Calculated properties

Calculations on LaNiAl4Ge2 (#166) with vdW-DF-C09 (remark: doubtful: it includes the strain energy of another functional's geometry) yield a formation energy of -0.52 eV atom⁻¹. With GGA-PBEsol, we obtain for Mg2Zn6S5Se3 (P3m1) a minimum optical phonon frequency ω_min at the Γ point (imaginary modes negative) of 24.13 cm-1, a mean κ_lat (T = 300 K) of 9.428 W m-1 K-1, a κ_lat ⊥ c at 300 K of 11.11 W m-1 K-1, a κL,c(300 K) of 6.057 W m-1 K-1 and an isotopically pure lattice thermal conductivity κ_pure at 300 K, averaged over x, y and z of 9.863 W m-1 K-1. With MACE-MPA-0 (machine-learned potential), we obtain for LiCdGaTe3 (Cm) a Hill-averaged shear modulus GH of 12.34 GPa, an E_VRH of 32.14 GPa, a polycrystalline Poisson's ratio ν (Hill average) of 0.302, a speed of sound (longitudinal, polycrystalline) of 2.992 km/s, a transverse wave speed cT in a polycrystalline solid of 1.592 km/s and a Debye temperature from elastic wave velocities of 165.9 K. Calculations on LuCuO2 (#194) with GGA-PBEsol (remark: without LO-TO splitting) yield a highest optical phonon frequency at Γ of 738 cm-1. With GGA-PBEsol, we obtain for Ag2ZnSnS3Te (#8) a minimum optical phonon frequency ω_min at the Γ point (imaginary modes negative) of 40.80 cm-1. Calculations on MgZn3Se2Te2 (#156) (-1.2% biaxial strain in the (0001) plane) with r²SCAN+D3(BJ) yield a volume per atom of 25.8 Å³ per atom. With BEEF-vdW, we obtain for Sr2AlFeO6 (#225) (remark: not the ground state) a formation energy of -2.40 eV atom⁻¹. Calculations on SnSiGe2 (Pmm2) with HSE yield a formation energy of 0.09 eV atom⁻¹. With PET-OMat-S (machine-learned potential), we obtain for ordered Mg0.75Zn0.25O (#25) (+3% biaxial strain in the (001) plane, other dimensions held) an energy difference ΔE with respect to the unstrained lattice of 17.10 meV per atom and an average in-plane stress (tensile positive) of 7.436 GPa. With r²SCAN+D3(BJ), we obtain for Nb2PtS4Se2 (P3m1) a minimum optical phonon frequency ω_min at the Γ point (imaginary modes negative) of 23.15 cm-1. With optPBE-vdW, we obtain for GaNbO4 (#82) a volume per atom of 23.3 Å³ per atom. Experimentally, GaNbO4 (C2) has a volume of 12.59 Å³/atom (diffraction). With HSE, we obtain for Ba3Y4O9 (R-3) a calculated direct gap Eg,dir of 5.014 eV. As measured, Ba3Y4O9 (R3) has a band gap of 5.59 eV (powder, diffuse reflectance). With GFN1-xTB (tight binding), we obtain for Ga3AlAs4 (Pmm2) a volume per atom of 23.4 Å³ per atom. With LDA, we obtain for Nb3Rh (#225) (remark: doubtful) an average band velocity magnitude at EF of 3.556 10⁵ m/s. Calculations on CdSc3Ag2 (#123) with GGA-PBEsol yield a B0 of 86 GPa. With r²SCAN, we obtain for GaBP2 (#115) (+1% uniaxial strain along [001], other dimensions held) an energy difference ΔE with respect to the unstrained lattice of 1.134 meV per atom and a σ_uniaxial (tensile > 0) of 2.378 GPa. With MACE-MPA-0 (machine-learned potential), we obtain for Y2CuAgC (#123) a volume per atom of 19.3 Å³ per atom. With LDA, we obtain for ZrTaMo2 (#225) a N(E) within ~0.2 eV of EF of 1.062 states/eV per atom and an average band velocity magnitude at EF of 5.530 10⁵ m/s. With HSE, we obtain for C15 NbCr2 (+1.6% uniaxial strain along [001]) a N(E) within ~0.2 eV of EF of 0.578 states/eV per atom, an energy difference ΔE with respect to the unstrained lattice of 0.936 meV per atom and a σ_uniaxial (tensile > 0) of 1.526 GPa. With GGA-PBEsol, we obtain for Ga2In2N3As (Cm) a minimum optical phonon frequency ω_min at the Γ point (imaginary modes negative) of 30.45 cm-1. With optB88-vdW, we obtain for KNbO3 (#148) a calculated VBM–CBM gap of 3.81 eV. With GGA-PBEsol, we obtain for Zr3Nb3N4 (#155) (on the lattice of Zr3Mo3N4) a ρab (phonon-limited, 300 K) of 59.21 μΩ cm, a ρc (phonon-limited, 300 K) of 83.86 μΩ cm, an electron-phonon interaction constant lambda of 0.528 and a mean free path le of conduction electrons at 300 K of 2.854 nm. With r²SCAN, we obtain for Sc3Zr2TiCo6 (#65) (+2.4% biaxial strain in the (001) plane) (remark: doubtful: two programs disagree under PBEsol) a (001) out-of-plane strain of -1.284 %. With LC-ωPBE, we obtain for MoBr3 (#12) (on the lattice of MoCl3) a magnetic moment of 0.00 μ_B/atom. Calculations on Fe3PbSn2 (#191) with rev-vdW-DF2 (remark: not the ground state) yield a volume per atom of 18.1 Å³ per atom. Calculations on In4GeBi2S (#121) with SCAN+rVV10 yield a formation energy of -0.14 eV atom⁻¹. Calculations on In3Al4Sb7 (#160) with HSE yield a volume per atom of 31.7 Å³ per atom. With HSE, we obtain for ordered Cd0.8Mg0.2Se (#119) a calculated direct gap Eg,dir of 1.836 eV. With GGA-PBEsol, we obtain for Hf2MoSb (#123) a calculated VBM–CBM gap of 0.00 eV. With r²SCAN, we obtain for YPt2Cu (#123) a minimum optical phonon frequency ω_min at the Γ point (imaginary modes negative) of 98.04 cm-1, a ρab (phonon-limited, 300 K) of 9.154 μΩ cm, a ρc (phonon-limited, 300 K) of 6.580 μΩ cm, an electron-phonon interaction constant lambda of 0.102 and a mean free path le of conduction electrons at 300 K of 39.29 nm. With HSE06+D3(BJ), we obtain for Hf2NbTe2 (I4/mmm) a volume per atom of 21.9 Å³ per atom. Calculations on V4CN (#12) (on the lattice of Ta4CN) with HSE yield a N(E) within ~0.2 eV of EF of 0.546 states/eV per atom.